Calculated properties

Calculations on Na<sub>6</sub>MnO<sub>5</sub> (I4mm, tetragonal) with PBE+U yield a net spin moment of 0.25 μB per atom.

When unstrained Cs2LiInCl6 (R-3m) is measured, the volume is 28.02 Å³/atom (diffraction). With MACE-MPA-0 (machine-learned potential), we obtain for Cs2LiInCl6 (P4/mmm) (-1.6% biaxial strain in the (001) plane) (remark: doubtful: it relaxed to a cell whose proportions differ from the given one's by over 8%) a volume per atom of 31.8 Å³ per atom.

Calculations on Y2TaNbO8 (C2) with PBE yield an electron effective mass of 3.26 m_e.

Calculations on ZrTi<sub>3</sub>Si<sub>4</sub> (Cmc2<sub>1</sub>, orthorhombic) (+1.5% (100) biaxial strain) with PBE yield a volume per atom of 16.0 Å³ per atom.

With PBEsol, we obtain for SiGe<sub>3</sub>C<sub>4</sub> (P-43m, cubic) (ε = +2% along [001], all other strain components zero) a static k value of 11.1.

With r²SCAN, we obtain for Ga<sub>6</sub>P<sub>4</sub>SbAs (Cm, monoclinic) a frequency of the lowest Γ-point optical mode (negative values denote imaginary frequencies) of 69.94 cm-1.

Calculations on GdOBr (P4/nmm, tetragonal) (-3% (001) biaxial strain) with TPSS yield a net spin moment of 2.33 μB per atom.

With optB86b-vdW, we obtain for Zr<sub>2</sub>S<sub>3</sub>Se (Cm, monoclinic) (remark: doubtful: it includes the strain energy of another functional's geometry) a formation enthalpy of -1.46 eV per atom.

Experiment gives HfO2 (P21/c) a shear modulus of 109.2 GPa (powder, sonic resonance at room temperature). Experiment gives HfO2 (monoclinic, P21/c) a Young's modulus of 240 GPa (298 K). With PET-OMat-S+D3(BJ) (machine-learned potential), we obtain for tetragonal HfO<sub>2</sub> a G<sub>VRH</sub> of 71.77 GPa, a Young's modulus E in the Hill approximation of 190.8 GPa, an elastic tensor component C<sub>11</sub> of 380.7 GPa, an elastic tensor component C<sub>12</sub> of 228.7 GPa, an elastic tensor component C<sub>13</sub> of 57.38 GPa and an elastic tensor component C<sub>33</sub> of 296.9 GPa.

With PBE, we obtain for ZrSiN<sub>2</sub> (Pmmn, orthorhombic) an electronic density of states near the Fermi level (within about 0.2 eV) of 0.224 states/eV per atom.

Calculations on zinc-blende SnGe (pressurized to 6 GPa) with PBE yield a Fermi-level density of states of 0.009 states/eV per atom.

With PBE, we obtain for Ru<sub>3</sub>NiSi<sub>4</sub> (R3, rhombohedral) an electronic density of states near the Fermi level (within about 0.2 eV) of 0.678 states/eV per atom.